Simulation summary

WZr3Si2Ge2 (Pm) / PBEsol / volume 17 Å³/atom
C14 Laves phase NbFe2 (P6_3/mmc) / PBEsol (remark: doubtful) / volume 12 Å³/atom
CoAl3 (P4/mmm), (001) biaxial strain, ε = +1.6% / r2SCAN / volume 14 Å³/atom
SnPb2Ge3 (I-4m2) / PBE / volume 32 Å³/atom
HgZnSe2 (P3m1) / PBE / volume 27 Å³/atom
Fe2Co3PtNi2 (Pmmm), (001) biaxial strain, ε = -1% / CHGNet 0.3.0 (machine-learned potential) / volume 12 Å³/atom
V2Cr3CP3 (P6_3/mcm) / PBE / volume 11 Å³/atom
Pb3ZrTi2O9 (Cmm2) / PBE / volume 14 Å³/atom
W2Nb (I4/mmm) / PBEsol / volume 16 Å³/atom
zinc metasilicate (ZnSiO3) (Ibam) / MACE-MPA-0 (machine-learned potential) / volume 15 Å³/atom; vs measured: ZnSiO3 (C2/c): volume 11.05 Å³/atom (diffraction)
MnPd2 (Pnma), (001) biaxial strain, ε = -2% / MACE-MPA-0 (machine-learned potential) / volume 15 Å³/atom
Zn2SnGeO6 (R3), (10-10) biaxial strain, ε = +0.8% / SevenNet-0 (machine-learned potential) / volume 11 Å³/atom